Computed values

Crystal & Symmetry & Case & Method & Cell volume per atom [Å³/atom] & experiment \\
\hline
cubic Ca6HfS8 & Fm-3m, No. 225 & - & HSE06 hybrid DFT & 24 & - \\
Ru3AlB2 & Pmm2 & - & r2SCAN meta-GGA & 11 & - \\
trigonal NiZrS2 & P3m1, No. 156 & - & r2SCAN+rVV10 & 17 & - \\
rhombohedral La2Ni2Te & R-3m, No. 166 & - & r2SCAN meta-GGA & 25 & - \\
tetragonal CuBe2BS4 & I-4, No. 82 & - & r2SCAN+rVV10 & 14 & - \\
TaS & Pnma & no spin & vdW-DF3-opt2 & 16 & - \\
rhombohedral Ce2Ta3Nb3S12 & R32, No. 155 & - & r2SCAN meta-GGA & 21 & - \\
Li2BeSnTe4 & I-4 & - & r2SCAN+rVV10 & 29 & - \\
RuBi3 & Im-3 & - & r2SCAN meta-GGA & 29 & - \\
Be2GeO4 & I-42d & - & r2SCAN meta-GGA & 9 & - \\
rhombohedral In3Te & R-3m, No. 166 & - & r2SCAN+rVV10 & 29 & - \\
cubic aluminum arsenide & - & - & HSE06 hybrid DFT & 23 & volume 22.67 Å³/atom (diffraction) \\